CoAl2O4 spinel: calculated and measured properties

### C44
| source | value | notes |
|---|---|---|
| r2SCAN+U | 138 GPa | calculated |
| expt. | 138.6 GPa | single crystal, ultrasonic |

### Young's modulus
| source | value | notes |
|---|---|---|
| r2SCAN+rVV10 | 255 GPa | calculated |
| r2SCAN+U+rVV10 | 259 GPa | calculated |
| r2SCAN | 256 GPa | calculated |
| r2SCAN+U | 260 GPa | calculated |
| HSE06 | 263 GPa | calculated |
| expt. | 285 GPa | ceramic, 298 K, extrapolated to zero porosity |

### Highest zone-center phonon (calculated without LO-TO splitting)
| source | value | notes |
|---|---|---|
| PET-OMat-S (machine-learned potential) | 744.2 cm⁻¹ | calculated |
| r2SCAN+U | 785 cm⁻¹ | calculated |
| r2SCAN+U+rVV10 | 790 cm⁻¹ | calculated |
| PBEsol+U | 758 cm⁻¹ | calculated |
| rigid-ion Morse (force field) | 934.6 cm⁻¹ | calculated |
| r2SCAN | 783.2 cm⁻¹ | calculated |
| PBEsol | 751.5 cm⁻¹ | calculated |
| expt. | 755 cm⁻¹ | single crystal, Raman |